GGA-PBEsol run on Bi2Ni2Ra (I4/mmm, No. 139) finished: mean atomic volume = 24.9 Å³ per atom
GGA-PBEsol run on Zn2Ag9Fe (P4/mmm, No. 123) finished: mean atomic volume = 15.9 Å³ per atom
rVV10 run on C18H12N2Se2 (P-1, No. 2), under 4 GPa pressure finished: mean atomic volume = 9.1 Å³ per atom
PET-MAD-S 1.6 (machine-learned potential) run on Ag2TaPO6 (C2/m) finished: mean atomic volume = 13.3 Å³ per atom
GGA-PBEsol run on Cu5Ag2Ni (Pmmm, No. 47) finished: mean atomic volume = 12.6 Å³ per atom
r²SCAN run on Mo5Cr3 (P4/mmm) finished: mean atomic volume = 14.1 Å³ per atom
GGA-PBEsol run on GaCo4Mn3 (P4/mmm, No. 123) finished: mean atomic volume = 11.1 Å³ per atom
HSE12s run on NiMnTe2O8 (P-3m1, No. 164) (remark: doubtful: the run may have ended in a false, metastable or unconverged electronic or spin state) finished: mean atomic volume = 12.9 Å³ per atom
r²SCAN run on Ni2Au3CuSn6 (P-31m), +1% biaxial strain in the (0001) plane finished: mean atomic volume = 20.1 Å³ per atom
r²SCAN run on Mg2Hf2C (R-3m, No. 166) finished: mean atomic volume = 19.8 Å³ per atom
HSE06+D3 run on CBrAs (R3m), -1% biaxial strain in the (0001) plane finished: mean atomic volume = 33.1 Å³ per atom
r²SCAN run on BiTi2Sc2Sb (Cmcm, No. 63) finished: mean atomic volume = 21.5 Å³ per atom
r²SCAN+rVV10 run on Ga8Ni3CoY4 (Cm, No. 8) finished: mean atomic volume = 17.0 Å³ per atom
r²SCAN run on AgPS2 (P4mm, No. 99) finished: mean atomic volume = 18.7 Å³ per atom
PET-OMAD-S (machine-learned potential) run on NiIrSi4 (R-3m, No. 166), +0.8% uniaxial deformation along [0001] finished: mean atomic volume = 14.2 Å³ per atom
LDA run on AlFeGe (I4mm, No. 107) finished: mean atomic volume = 12.4 Å³ per atom
r²SCAN run on Au4YLa3Si4 (C2/m, No. 12) finished: mean atomic volume = 22.7 Å³ per atom
WC run on Cs3H2F (Cmcm, No. 63) finished: mean atomic volume = 28.7 Å³ per atom
HSE run on ZnAl5Y4 (Amm2, No. 38), +1% uniaxial deformation along [100] finished: mean atomic volume = 22.4 Å³ per atom
GGA-PBEsol run on Mn5WTi4 (P4/mmm, No. 123) finished: mean atomic volume = 12.8 Å³ per atom
BLYP run on Rh8HfCd3 (P3m1, No. 156) finished: mean atomic volume = 17.3 Å³ per atom
GGA-PBEsol run on Ga3CoTi4 (Pmm2, No. 25) finished: mean atomic volume = 15.0 Å³ per atom
vdW-DF2 run on HgPb3Se2Te2 (Cmmm), +1.2% biaxial strain in the (010) plane finished: mean atomic volume = 35.6 Å³ per atom
GFN1-xTB (tight binding) run on rocksalt InAs (Fm-3m, No. 225), under 1 GPa pressure finished: mean atomic volume = 19.3 Å³ per atom [measured: InAs (F-43m) at ambient pressure: volume 27.79 Å³/atom (diffraction)]